Simulation summary

TlMgBi [P4/nmm]
functional: GGA-PBEsol
lowest optical phonon frequency at Γ (imaginary shown as negative): 32.79 cm-1

YPb3 [Pm-3m]
functional: GGA-PBEsol
remark: without LO-TO splitting
highest-frequency Γ mode without LO–TO splitting: 124 cm-1

YNiC₂ [Amm2]
functional: GGA-PBEsol
ρ_calc: 6.031 g/cm3
average nearest-neighbour interatomic distance: 1.817 angstrom
unit cell dimension a: 3.560 angstrom
unit-cell edge length b: 4.480 angstrom
cell length c: 5.927 angstrom
Y-site bond length averaged over the 14 nearest neighbours: 2.755 angstrom
experiment: a = 3.572, b = 4.507, c = 6.032 Å (single crystal, 320 K, single-crystal X-ray diffraction, on the paper's own axes)

wurtzite zinc(II) oxide [P6₃mc]
functional: GLLB-SC
calculated band gap Eg: 2.3 eV
experiment: band gap = 3.3 eV (hexagonal)